DFT results

Calculations on monoclinic CoAgAl₅ in Cm, monoclinic with r2SCAN meta-GGA yield a density of states within about 0.2 eV of the Fermi level of 0.409 states/eV per atom.

With PBE+D3(BJ), we obtain for P-AuBr (-0.8% (001) biaxial strain) a volume of 27 Å³/atom. Experimentally, unstrained AuBr (P42/ncm) has a volume of 28.02 Å³/atom (diffraction).

Calculations on monoclinic Cd₄HfSnO₈ in P2/m, monoclinic (under 2.5 GPa pressure) with DFT (PBEsol) (remark: doubtful) yield a hole mass (harmonic mean over directions) of 1.782 m_e.

Calculations on rhombohedral NaAgCl₂ in R3m, rhombohedral with WC yield a volume of 28 Å³/atom.

With DFT (PBEsol), we obtain for cubic Sn₇Si in P-43m, cubic a bulk modulus of 46 GPa.

With DFT (PBEsol), we obtain for α-cristobalite SiO2 in P41212 (+0.75% shear strain between [110] and [001]) a mean distance to the nearest neighbour of 1.618 Å, a shortest distance from Si to its first shell of neighbours of 1.618 Å and a longest distance from Si to its first shell of neighbours of 1.620 Å.

With PBE0@PBE, we obtain for tetragonal LiAgClBr in P4/mmm, tetragonal ((100) biaxial strain, ε∥ = +2.4%, ε⊥ = 0) a calculated smallest direct gap of 4.930 eV.

With DFT (PBEsol), we obtain for rhombohedral Hf₅Al₂C₃ in R-3m, rhombohedral a volume of 15 Å³/atom.

With PBE+D3(BJ), we obtain for MoAsI in Pnma (at 4 GPa) a longest distance from Mo to its first shell of neighbours of 2.897 Å and a change in volume of -5.816 %.

With SevenNet-0 (machine-learned potential), we obtain for rhombohedral Ga₂PAs in R3m, rhombohedral an elastic constant C44 of 26.11 GPa, a Poisson's ratio (Hill average) of 0.310, a Vickers hardness (empirical estimate) of 4.299 GPa, a longitudinal speed of sound in a polycrystal of 4.753 km/s, a transverse speed of sound in a polycrystal of 2.492 km/s and an elastic Debye temperature of 295.2 K.

With LDA (VWN), we obtain for monoclinic HfO2 in P21/c (-0.5% biaxial strain in the (100) plane) a hole mass (harmonic mean over directions) of 2.420 m_e.

With MACE-MPA-0 (machine-learned potential), we obtain for Hf3Nb2C5 in R-3m (+1.6% biaxial strain in the (0001) plane) a volume of 12 Å³/atom.

Calculations on a two-dimensional structure of VSe₂ (εxx = +3%, other strain components zero, x ∥ shortest lattice vector) with DFT (PBE) yield a density of states within about 0.2 eV of the Fermi level of 0.484 states/eV per atom, a spin polarisation near the Fermi level of 2.11 %, a largest spin moment on one atom of 0.848 μB, an energy relative to the unstrained cell of 5.023 meV/atom and a uniaxial stress, positive in tension of 1.742 N/m.

Calculations on rhombohedral ZrNbCN in R3m, rhombohedral (+2% (0001) biaxial strain) with DFT (PBEsol) yield a strain normal to the (0001) plane of -1.474 %.

Calculations on cubic NbP in Fm-3m, cubic with DFT (PBEsol) yield a bulk modulus of 186 GPa. In the lab, NbP (I41md) shows a bulk modulus of 207 GPa (synchrotron XRD in a diamond anvil cell).

With MS2, we obtain for trigonal Hf₃CN₂ in P-3m1, trigonal a volume of 12 Å³/atom.

Calculations on orthorhombic CoNi₃ in Cmmm, orthorhombic (+2% (001) biaxial strain) with r2SCAN meta-GGA yield a calculated band gap of 0.0 eV.

With r2SCAN+D3(BJ), we obtain for rhombohedral In₃GaAs₂Sb₂ in R3m, rhombohedral (+1% strain applied along the [11-20] axis) (remark: doubtful: the gap is so narrow that the bands may be crossed or inverted) a calculated smallest direct gap of 0.068 eV.

Calculations on orthorhombic GeSiO₄ in Imm2, orthorhombic with GLLB-SC (remark: doubtful) yield a hole mass (harmonic mean over directions) of 2.593 m_e.

Calculations on trigonal CoAg₂Al₃ in P3m1, trigonal with MACE-MPA-0 (machine-learned potential) yield a bulk modulus of 102 GPa.

With PET-OMAD-S (machine-learned potential), we obtain for tetragonal Pb₄SnTe₅ in I4/mmm, tetragonal a formation energy of -0.4 eV/atom.

Calculations on cubic MgEu in Pm-3m, cubic (-1% strain applied along the [001] axis) with r2SCAN meta-GGA yield a magnetic moment of 3.6 μB/atom.

With DFT (PBEsol), we obtain for rhombohedral Mn₂OSe in R-3m, rhombohedral a formation energy of -0.6 eV/atom.

With GW (G₀W₀@PBE), we obtain for orthorhombic MgZnF₄ in Cmmm, orthorhombic a calculated band gap of 8.8 eV.

With HSE06@PBE, we obtain for Ag2SnBr6 in Fm-3m a calculated smallest direct gap of 1.616 eV.

Calculations on 24R-SiC in R3m, rhombohedral (+3.6% (0001) biaxial strain) with DFT-LDA (remark: doubtful) yield an energy relative to the unstrained cell of 46.43 meV/atom.

Calculations on rock-salt TiN in Fm-3m (+0.8% uniaxial strain along [111]) with MEAM (force field) yield a volume of 10 Å³/atom. Experimentally, unstrained TiN (Fm-3m) has a volume of 9.51 Å³/atom (diffraction).

Calculations on a sheet of As2Te3 (+1.5% uniaxial strain along a shortest lattice vector) with PBEsol+D3(BJ) yield an ionization potential of 4.8 eV.

Calculations on ScTaO4 in I-4m2 with DFT (PBE) (remark: without LO-TO splitting) yield a highest zone-center phonon of 660 cm-1.

Calculations on ZrMo3Te8 in Pm (+1.2% uniaxial strain along [001]) with rVV10 yield a volume of 27 Å³/atom.

Calculations on rhombohedral Ru₄GeSi₃ in R3, rhombohedral ((0001) biaxial strain, ε∥ = +3%, ε⊥ = 0) with HSE06 hybrid DFT (remark: doubtful) yield a calculated smallest direct gap of 0.708 eV.

Calculations on tetragonal HfTiVN₃ in I4mm, tetragonal (+1.2% (001) biaxial strain) with r2SCAN meta-GGA yield a density of states within about 0.2 eV of the Fermi level of 0.529 states/eV per atom, an energy relative to the unstrained cell of 6.297 meV/atom and a mean in-plane stress, positive in tension of 7.811 GPa.